First-principles data

* ZnY2O4 (space group Fd-3m): optPBE-vdW calculated energy gap 2.59 eV
* AlInGa2O6 (space group Cm): r²SCAN+D3(BJ) mean bond length at the In site for 6-fold coordination 2.157 angstrom, mean bond length at the Al site for 6-fold coordination 1.963 angstrom
* In3AlNP3 (space group Cm), +3.6% shear strain between [001] and [010]: OFR2 calculated energy gap 0.00 eV
* Si (space group C2/m), ε_[100] = -1%, uniaxial: HSE12s calculated min. direct gap 1.010 eV; vs measured: unstrained Si (phase not stated): smallest direct gap 3.4 eV (4 K)
* AgSn2Sb (space group R3m): PBEsol minimum optical phonon frequency ω_min at the Γ point (imaginary modes negative) 74.57 cm⁻¹
* PbZnS2 (space group Pmn21), at 4 GPa: AK13 calculated min. direct gap 2.110 eV
* Au3NbSe2STe (space group Cm): HISS reciprocal of the direction-averaged inverse hole effective mass 0.403 m₀, isotropic shear modulus μ (Hill approximation) 18.77 GPa, isotropic Young's modulus in the Voigt–Reuss–Hill (VRH) scheme 47.29 GPa, maximum zone-centre phonon frequency ω_max of the modelled cell 402.0 cm⁻¹, ΔE_mix vs. R3m Au3NbSe3Te and R3m Au3NbS3Te -1.642 meV per atom, Poisson's ratio νH in the Hill approximation 0.260
* BaSrCdF6 (space group Imm2): r²SCAN minimum optical phonon frequency ω_min at the Γ point (imaginary modes negative) 76.04 cm⁻¹, average ε∞ 2.361, long-wavelength index of refraction (isotropic average) 1.537
* TiNb2Pt (space group Ama2): HISS mean atomic volume 16.5 Å3/atom
* Sr2CaSb2 (space group Cmc2_1): PBEsol (remark: without LO-TO splitting) ω_max(Γ) 225 cm⁻¹
* V2TaNbC4 (space group Pmm2): HSE06 density of electronic states g(E) within roughly 0.2 eV on either side of the Fermi level 0.339 states/eV per atom
* RbLiCdO2 (space group P3m1): MACE-MPA-0 (machine-learned potential) minimum optical phonon frequency ω_min at the Γ point (imaginary modes negative) 66.26 cm⁻¹
* CsInTe2 (space group I-4m2): vdW-DF3-opt1 mean atomic volume 38.7 Å3/atom; vs measured: CsInTe2 (C2/c): volume 42.56 Å³/atom (293 K, diffraction)
* SrSnO3 (space group Imma), +1.5% shear strain between [010] and [100]: r²SCAN calculated energy gap 2.55 eV; vs measured: unstrained SrSnO3 (Pnma): band gap 4.1 eV
* VSb2 (space group I4/mcm), -3% biaxial strain in the (110) plane, other dimensions held: HISS calculated energy gap 0.00 eV
* Li2AgAuS2 (space group C2/m): r²SCAN mass density 5.560 g/cm^3, average distance from each atom to its closest neighbor 2.389 angstrom, mean bond length at the Ag site for 2-fold coordination 2.429 angstrom, mean bond length at the Au site for 2-fold coordination 2.327 angstrom
* SrCuCl4 (space group I4/mcm): r²SCAN (remark: not the ground state) total magnetic moment per atom 0.17 Bohr magnetons per atom
* SnGeSi3 (space group R3m): PET-MAD-S 1.6 (machine-learned potential) isotropic shear modulus μ (Hill approximation) 39.89 GPa, isotropic Young's modulus in the Voigt–Reuss–Hill (VRH) scheme 100.7 GPa, elastic stiffness c11 127.3 GPa, elastic stiffness c12 43.89 GPa, elastic stiffness c13 36.16 GPa, elastic stiffness c33 147.1 GPa
* CoRuAg (space group I4mm): PET-OMat-S (machine-learned potential) ΔHf 0.36 eV atom⁻¹
* CdGa2Se4 (space group P-42m): HISS calculated min. direct gap 2.423 eV; vs measured: CdGa2Se4 (I-4): smallest direct gap 2.5 eV (direct, photoconductivity)
* Na4Ba3SrAs4 (space group P-43m): r²SCAN average ε∞ 5.975, long-wavelength index of refraction (isotropic average) 2.444, ne − no 0.000
* Ga2TeS (space group R3m): r²SCAN mass density 5.619 g/cm^3, average distance from each atom to its closest neighbor 2.720 angstrom, lattice parameter a 3.867 angstrom, c lattice constant 20.48 angstrom, ⟨d⟩ from the Ga site to its 3 NNs 2.720 angstrom
* GaSb (space group Fm-3m): PBEsol bulk modulus B 65 GPa; vs measured: GaSb (zincblende, F-43m): bulk modulus 56.9 GPa (elastic constants)
* Cd7Se3Te4 (space group R3m): PBEsol (remark: doubtful: the gap is so narrow that the bands may be crossed or inverted) calculated min. direct gap 0.135 eV